Computed values

With PET-OMAD-S (machine-learned potential), we obtain for SrTl₂P₂ (C2/m) a cell volume per atom of 27.2 Å³ per atom.
With HSE06, we obtain for K₃GaH₆ (Fm3̄m) a cell volume per atom of 15.6 Å³ per atom.
Calculations on Mg₂CdHgSeTe₃ (Pm) with PET-MAD-S 1.6 (machine-learned potential) yield a cell volume per atom of 32.8 Å³ per atom.
With MACE-MPA-0+D3(BJ) (machine-learned potential), we obtain for Bi₂TaNbO₈ (P2) a cell volume per atom of 13.5 Å³ per atom.
Calculations on ZrPb (Pnma) with r2SCAN yield a cell volume per atom of 24.6 Å³ per atom.
Calculations on Nb3Al2C (P4132) with PBEsol yield a cell volume per atom of 14.6 Å³ per atom.
With MACE-MPA-0 (machine-learned potential), we obtain for NiSn (P6/mmm) a cell volume per atom of 17.4 Å³ per atom. In the lab, NiSn (P63/mmc) shows a volume of 18.18 Å³/atom (diffraction).
With r2SCAN, we obtain for SrGe₂ (R3̄m) a cell volume per atom of 26.0 Å³ per atom. Experiment gives SrGe2 (P-3m1) a volume of 25.11 Å³/atom (diffraction).
Calculations on HfTaSe₂Te₂ (C2/m) with r2SCAN+D3(BJ) yield a cell volume per atom of 26.1 Å³ per atom.
With r2SCAN, we obtain for Sc₆RuTeSe (P6̄) a cell volume per atom of 21.1 Å³ per atom.
Calculations on TaCrB4 (P6/mmm) with PBEsol yield a cell volume per atom of 8.3 Å³ per atom.
Calculations on CsKNiCl₅ (Imm2) with LDA yield a cell volume per atom of 26.6 Å³ per atom.
With r2SCAN, we obtain for SrAu₆Ge (R3̄m) a cell volume per atom of 22.1 Å³ per atom.
Calculations on Ta₂MoGa (P4/mmm) with r2SCAN+SOC yield a cell volume per atom of 16.5 Å³ per atom.
With r2SCAN, we obtain for BaMg₂Au (Cmcm) a cell volume per atom of 28.5 Å³ per atom.
Calculations on W₄Mn₅Cr₃Ge₂Si₂ (Fmm2) with MACE-MPA-0 (machine-learned potential) yield a cell volume per atom of 12.8 Å³ per atom.